GGA-PBE gives Sr2TiSnO6 in I4/m (-2.4% (001) biaxial strain) a strain energy per atom of 13.53 meV per atom and a mean in-plane stress σ_∥ (positive = tensile) of -6.960 GPa.
LAK gives Sn2GeSi2 in R3m (-1% biaxial strain in the (0001) plane) a calculated energy band gap of 0.00 eV.
r²SCAN gives RuIrCo in Imm2 a magnetization M of 0.45 Bohr magnetons per atom.
r2SCAN+D3(BJ) predicts that In2GaAlP4 in R3m has a volume per atom of 22.7 Å3/atom.
GGA-PBEsol predicts that a sheet of WReTe4 has an average nearest-neighbor distance ⟨d_NN⟩ of 2.686 Å, a separation of the outermost nuclei along the surface normal of 4.047 Å, an a-axis lattice constant of 3.358 Å, a b of 6.200 Å and an average Re-site bond length (6 nearest neighbors) of 2.702 Å.
HSE06@PBE predicts that GaAlBN3 in P3m1 has a calculated lowest direct bandgap of 4.316 eV.
optB88-vdW gives Au2Pt in P6_3/mmc a calculated energy band gap of 0.00 eV.
GGA-PBEsol gives GeSi5 in P3m1 an a-axis lattice constant of 3.875 Å, a c of 9.481 Å, a mass density of 2.869 g/cc, an average nearest-neighbor distance ⟨d_NN⟩ of 2.361 Å, a smallest first-neighbour distance of germanium of 2.385 Å and a longest Ge bond length in the first coordination shell of 2.407 Å.
GGA-PBE gives ScAlN2 in R-3m (remark: doubtful: it includes the strain energy of another functional's geometry) a heat of formation of -1.50 eV atom⁻¹.
r²SCAN predicts that AgIn in Pm-3m has a mass density of 8.923 g/cc, an average nearest-neighbor distance ⟨d_NN⟩ of 2.997 Å, an a-axis lattice constant of 3.461 Å and a minimum nearest-neighbour distance for Ag of 2.997 Å.
LDA predicts that Cs2LiScCl6 in R-3m has a volume per atom of 24.9 Å3/atom. When Cs2LiScCl6 (R-3m) is measured, the volume is 27.66 Å³/atom (diffraction).
PBEsol+D3(BJ) gives In4PAs2Sb in Amm2 a calculated energy band gap of 0.00 eV.
GGA-PBEsol predicts that Zr2SiGe in Pmn21 (-3% biaxial strain in the (001) plane) has a longest Zr bond length in the first coordination shell of 2.953 Å and an out-of-plane strain normal to (001) of 1.681 %.
PBE+D3 gives Cd4S3Se in Pm a conduction-band effective mass of 0.11 m0.
r²SCAN predicts that Ti2ZrN3 in P2/m has a N(E) within ~0.4 eV of E_F of 0.409 states/eV per atom.
optB88-vdW predicts that TaMoN2 in Imm2 has a volume per atom of 10.6 Å3/atom.
revTPSS predicts that sudburyite (PdSb) in P63/mmc (+1.5% biaxial strain in the (10-10) plane) has a volume per atom of 20.3 Å3/atom. Measurements on unstrained PdSb (P63/mmc) find a volume of 20.10 Å³/atom (diffraction).
PET-OMat-S (machine-learned potential) predicts that AlYLu2O6 in R32 has a volume per atom of 13.5 Å3/atom.
PET-OMAD-S (machine-learned potential) predicts that MgBeSe4 in P21/c has a K_0 of 65 GPa.
GGA-PBE gives VW4Si10 in I4/mmm (under an applied pressure of 8 GPa) a N(E) within ~0.4 eV of E_F of 0.203 states/eV per atom.
r²SCAN gives Ni2AgSn in Fm-3m a N(E) within ~0.2 eV of E_F of 0.531 states/eV per atom and a Fermi-surface average of v_F of 6.576 10⁵ m/s.
r²SCAN gives Li2TaNbSe6 in P4/m a N(E) within ~0.2 eV of E_F of 0.211 states/eV per atom.
GGA-PBEsol predicts that RuAuGe2 in Pmn21 has a mass density of 11.37 g/cc, an average nearest-neighbor distance ⟨d_NN⟩ of 2.479 Å, an a-axis lattice constant of 3.667 Å, a b of 5.610 Å, a c of 6.295 Å and an average Ru-site bond length (10 nearest neighbors) of 2.729 Å.
SevenNet-l3i5 (machine-learned potential) predicts that Cd2STe in R3m (under an applied pressure of 1.5 GPa) has a volume per atom of 30.0 Å3/atom.
GGA-PBEsol predicts that Cd5STe4 in R3m (uniaxial strain ε = -0.8% along [11-20]) (remark: doubtful: the gap is so narrow that the bands may be inverted) has a hole effective mass m_h* harmonically averaged over directions of 0.108 m0.
r²SCAN gives fcc Pd (-1% (110) biaxial strain) a N(E) within ~0.2 eV of E_F of 2.040 states/eV per atom, a Fermi-surface average of v_F of 2.930 10⁵ m/s, a strain energy per atom of 1.896 meV per atom and a mean in-plane stress σ_∥ (positive = tensile) of -2.031 GPa.
PET-OMAD-S+D3(BJ) (machine-learned potential) predicts that Ba2HfPbO6 in P4/mmm (uniaxial strain ε = +2.4% along [001]) has a strain energy per atom of 6.013 meV per atom and a uniaxial stress (tension positive) of 5.256 GPa.
GGA-PBEsol predicts that VNbTa2Si2 in Amm2 (under an applied pressure of 6 GPa) has a N(E) within ~0.2 eV of E_F of 0.519 states/eV per atom.
PET-OMAD-S (machine-learned potential) gives Cd2Zn3S3Se2 in R3m a volume per atom of 22.6 Å3/atom.
GGA-PBEsol predicts that CuSe in F-43m has a volume per atom of 19.8 Å3/atom. When CuSe (P63/mmc) is measured, the volume is 19.31 Å³/atom (diffraction).
rSCAN gives FeNiZnSn in P4mm a magnetization M of 0.68 Bohr magnetons per atom.
WC predicts that Cd6S3Se2Te in P4/mmm (under an applied pressure of 6 GPa) (remark: doubtful) has a N(E) within ~0.4 eV of E_F of 0.154 states/eV per atom.